How well do first-principles methods describe BaTi2As2O (P4/mmm)?

### Lattice constant a
| source | value | notes |
|---|---|---|
| DFT (PBE) | 4.06 Å | calculated |
| DFT (PBEsol) | 4.006 Å | calculated |
| measured | 4.046 Å | powder |

### Lattice constant c
| source | value | notes |
|---|---|---|
| DFT (PBE) | 7.395 Å | calculated |
| DFT (PBEsol) | 7.235 Å | calculated |
| measured | 7.272 Å | powder |